First-principles data

According to SCAN, Al1 Ga1 In2 N4 in P-42m has a calculated band gap of 0.99 eV.
At the PBE+D3 level, BiSb3Te6 in R3m (+1% uniaxial strain along [1-100], other dimensions held) shows a calculated band gap of 0.00 eV. As measured, unstrained BiSb3Te6 (alloy, R-3m) has a band gap of 0.17 eV (FTIR absorption edge).
At the PBE+D4 level, Na2 S1 in P63/mmc shows a calculated band gap of 1.76 eV.
According to GW (G0W0@PBE), Cd1 S1 Se1 Zn1 in P3m1 has a calculated band gap of 1.38 eV. Experimentally, Cd0.5Zn0.5S0.5Se0.5 (wurtzite, P63mc) has a band gap of 2.45 eV (film, 300 K, optical transmission).